(331) TiSiO4 surface in Cmmm, #65 by r²SCAN => surface energy 1.09 J/m^2
Na2Sn2Se3 in P21/c, #14 by HSE06 => computed minimum direct energy gap 1.87 eV, computed electronic band gap Eg with SOC included 1.52 eV
HgGeS in P21/m, #11 by HSE06 => average volume per atom 26.9 Å^3/atom
Mg7Pt2Au2 in I4/mmm, #139 by r²SCAN => average volume per atom 17.6 Å^3/atom
(100) Hg2CdSe2S surface in Cmc21, #36 by r²SCAN => surface energy 0.16 J/m^2
(001) Mn2Ni5Ge surface in P4/mmm, #123 by r²SCAN => surface energy 1.92 J/m^2
Mg2Co5B4 in Pbam, #55 by r²SCAN => theoretical density 6.22 g/cc, decomposition energy (negative if stable) 31 meV atom⁻¹, atomisation energy per atom 4.90 eV/atom, N(EF) 0.26 per eV per atom
Ga5As3Te3 in Pmm2, #25 by the study of doping limits (r²SCAN, against HSE06's band edges) => n-type Fermi-level limit below EC 0.062 eV, p-type pinning energy relative to the VBM -0.75 eV
Mg8RuIr7F48 in R-3 by r²SCAN (remark: the magnetic order is undecided) => maximum local moment m_max 1.19 μ_B, volume magnetization μ0M 0.13 T, E(lowest non-FM order) − E(FM) 0.0 meV per magnetic atom
Bi25GaO39 in P1, #1 by r²SCAN => flatness of the Wulff polyhedron 1.1, percentage area of the main crystallographic form in the equilibrium habit 18 %, Wadell sphericity of the Wulff polyhedron 0.937
As4Se2S in R-3m, #166 by r²SCAN+D4 => total magnetic moment per atom 0.00 μB/atom
Ba4VN4 in P-1, #2 by derived from HSE06, and from the study of doping limits (r²SCAN, against HSE06's band edges) => energy difference between the n-type and p-type doping limits 0.99 eV
NaCl-type CaSe by HSE06 => computed minimum direct energy gap 4.01 eV, computed electronic band gap Eg with SOC included 2.82 eV; vs lab value: smallest direct gap = 4.9 eV (NaCl structure, 2 K, at X), band gap = 3.85 eV
Al27BiP26 in F-43m, #216 by B3LYP => computed electronic band gap Eg with SOC included 2.35 eV, theoretical density 2.51 g/cc, decomposition energy (negative if stable) 19 meV atom⁻¹
Cd4MnSeS4 in I-4, #82 by r²SCAN+rVV10 => theoretical density 4.76 g/cc, decomposition energy (negative if stable) 13 meV atom⁻¹, atomisation energy per atom 3.19 eV/atom
CdSn3Nb2O9 in Cm, #8 by r²SCAN => average volume per atom 15.5 Å^3/atom